* hexagonal Co₄InTl (P6̄m2, #187), under 4 GPa: CHGNet 0.3.0 (machine-learned potential) cell volume per atom 14.3 Å³ per atom
* β-Ga2O3 (C2/m), +1% uniaxial strain along [010]: GGA-PBE cell volume per atom 11.1 Å³ per atom; vs experimental value: unstrained Ga2O3 (C2/m): volume = 10.44 Å³/atom (273 K, diffraction)
* inverse perovskite Sc₃InN: GGA-PBEsol formation enthalpy -1.24 eV atom⁻¹
* Ir2GeSi2 (I4/mmm), +2.25% biaxial strain in the (001) plane, other dimensions held: revPBE average DOS within approximately ±0.2 eV of the Fermi level 0.441 states/eV per atom
* monoclinic PbPtCo₂O₄ (P2/m, #10): RPBE average DOS within approximately ±0.2 eV of the Fermi level 0.245 states/eV per atom
* orthorhombic ZrMoTi₂Si₄ (Pmmm, #47): PET-OMat-S (machine-learned potential) softest optical mode frequency at q = 0 (negative if unstable) -123.6 1/cm
* YScIr4 (F-43m): PET-OMat-S (machine-learned potential) bulk modulus B 202 GPa
* monoclinic HfPtS₄ (P2/m, #10): SCAN (remark: doubtful: it includes the strain energy of another functional's geometry) formation enthalpy -1.08 eV atom⁻¹
* monoclinic FePtGe₂ (P2₁, #4), +2.4% (001) biaxial strain, out-of-plane dimension fixed: GGA-PBE average nearest-neighbor distance ⟨dNN⟩ 2.454 Å, shortest Fe–neighbor distance in the first coordination shell 2.427 Å, maximum first-shell Fe–neighbour separation r_max 2.807 Å
* trigonal TiNbWC₃ (P3m1, #156): r²SCAN ρ 9.425 g/cm³, average nearest-neighbor distance ⟨dNN⟩ 2.187 Å, cell length a 3.104 Å, c lattice constant 7.615 Å, average nearest-neighbor distance at the 6-coordinate Ti site 2.184 Å
* PbPS₃, free-standing 2D crystal, +1% in-plane biaxial strain: LAK valence band maximum below the vacuum level 6.50 eV
* cubic Ru₃HgC (Pm3̄m, #221): LDA (VWN) magnetization M 0.00 μB per atom